| Compound | Space group | System | Functional | Remark | Result | experiment |
|---|---|---|---|---|---|---|
| CuHf6Te2 | - | (10-10)-oriented slab, about 13 Å thick (on the ordered crystal's own axes), with Sn for the outermost Hf | HSE06 | - | calculated energy gap 0.00 eV | - |
| Ca4MgSn3 | No. 15 | neutral interstitial N atom, 32-atom cell, from the pure elements | r²SCAN | doubtful: it includes the strain energy of another functional's geometry | formation enthalpy -0.08 eV | - |
| Hf4S7Se3Sn | No. 156 | - | HSE06+D3(BJ) | - | calculated largest eigenvalue gap in the neighborhood of the Fermi level 1.120 eV; calculated energy gap between occupied and unoccupied states 1.120 eV | - |
| MgCu2GeO4 | I-4 | - | r²SCAN | - | crystallographic density D_x 5.054 g/cm³; average nearest-neighbor distance ⟨d_NN⟩ 1.877 Å; lattice parameter a 4.603 Å; c 8.933 Å; average distance d_avg from Cu to the 4 nearest atoms 2.101 Å | - |
| CsCl-type neptunium arsenide(110) | No. 221 | 7.3 Å film | PBEsol | - | calculated energy gap 0.00 eV | - |
| Pb6Se5Te(10-10) | No. 164 | 11.3 Å film | HSEsol | - | calculated energy gap 1.17 eV | - |
| Cu7Rh | No. 225 | - | HSE06 | - | density of states N(E) averaged over approximately E_F ± 0.4 eV 0.324 states/eV per atom | - |
| ScSiTi(001) | No. 129 | 7.2 Å film | WC | doubtful: it includes the strain energy of another functional's geometry | γ_surf 1.11 J/m² | - |
| As3Ca2Cu4Ge | No. 21 | - | LDA | - | density of states N(E) averaged over approximately E_F ± 0.4 eV 0.283 states/eV per atom | - |
| Ni2Si2Sr(101) | No. 139 | 7.5 Å film | HISS | - | density of states N(E) averaged over approximately E_F ± 0.2 eV 0.340 states/eV per atom | - |
| TiSi2-type Al2Ru(010) | - | 6.0 Å film | HSE03 | - | calculated energy gap 0.00 eV | bulk Al2Ru (Fddd): band gap 0.3 eV (polycrystal, 95% dense, Arrhenius fit of resistivity above 500 K) |
| Hf3Se8Ta | No. 10 | - | r2SCAN+D3(BJ) | - | volume per atom 24.3 Å³ per atom | - |
| CdGaPd4 | No. 1 | - | HSE06 | - | volume per atom 15.8 Å³ per atom | - |
| HfSSe2TaTe | No. 12 | - | LDA | doubtful: it includes the strain energy of another functional's geometry | E_form -1.00 eV atom⁻¹ | - |
| PtRu2Sc3 | - | (101)-oriented slab, about 12 Å thick ({310} on the underlying cubic axes), with Rh for the outermost Ru | r²SCAN | doubtful | density of states N(E) averaged over approximately E_F ± 0.2 eV 0.479 states/eV per atom | - |
| MgZn3Si2O8 | C2 | - | B3LYP | - | calculated largest eigenvalue gap in the neighborhood of the Fermi level 5.310 eV; calculated energy gap between occupied and unoccupied states 5.310 eV | - |
| Zr6AlTe2 | P31m | P substituting for Te, 1 in 6 | r2SCAN-L | doubtful: it includes the strain energy of another functional's geometry | energy of substitution -1.08 eV | - |
| MnO8Sb2Sn | No. 65 | - | LDA | not the ground state | density of states N(E) averaged over approximately E_F ± 0.4 eV 0.171 states/eV per atom; spin polarization near E_F 79.35 %; largest on-site spin moment 4.487 μB | - |
| FeNi5 | No. 65 | - | HSE06 | doubtful: it includes the strain energy of another functional's geometry | E_form -0.16 eV atom⁻¹ | - |
| LiO2RbZn | No. 12 | - | PBEsol | - | m_e* 0.33 mₑ | - |
| Au3Nb13 | No. 47 | neutral interstitial C atom, 32-atom cell, Nb-rich | PBEsol | - | formation enthalpy 0.68 eV | - |
| AuCuSn | No. 216 | neutral Au antisite on the Cu site, 24-atom cell, from the pure elements | HSE06 | doubtful: it includes the strain energy of another functional's geometry | formation enthalpy 0.12 eV | - |
| AuCuGe4P4 | No. 13 | - | GAM | - | E_form 0.29 eV atom⁻¹ | - |
| MgMnZn6 | No. 38 | - | r²SCAN | - | calculated energy gap 0.00 eV | - |
| NTi3Zn2(001) | No. 213 | 6.8 Å film | HSE06 | - | workfunction 3.72 eV | - |
| Cl3InK | No. 146 | - | r2SCAN+SOC | - | E_form -1.66 eV atom⁻¹ | - |
| Ca2MgSr2 | No. 139 | - | PBEsol | - | density of states N(E) averaged over approximately E_F ± 0.2 eV 1.155 states/eV per atom; G_Hill 6.49 GPa; polycrystalline Young's modulus (Hill) 17.29 GPa; elastic stiffness c11 23.26 GPa; elastic stiffness c12 13.34 GPa; elastic stiffness c13 16.46 GPa | - |
| Au2K2Te4Th(100) | No. 12 | 8.1 Å film | revTPSS | - | ionisation energy 4.31 eV | - |
| Al3Pt | No. 63 | neutral Al vacancy (12-fold site), 32-atom cell | r²SCAN | - | average outward movement of the atoms coordinating the defect site -0.028 Å; maximum host-atom displacement 0.154 Å | - |
| MnNi4Pd4 | No. 139 | - | r²SCAN | - | net spin moment 0.92 μB per atom | - |
| Al2Pt8Rh | No. 12 | - | PET-OMat-S (machine-learned potential) | - | bulk modulus B_0 218 GPa | - |
| ScPdNiGa | F-43m | (110) surface, 4.3 Å film | r²SCAN | - | density of states N(E) averaged over approximately E_F ± 0.2 eV 0.590 states/eV per atom | - |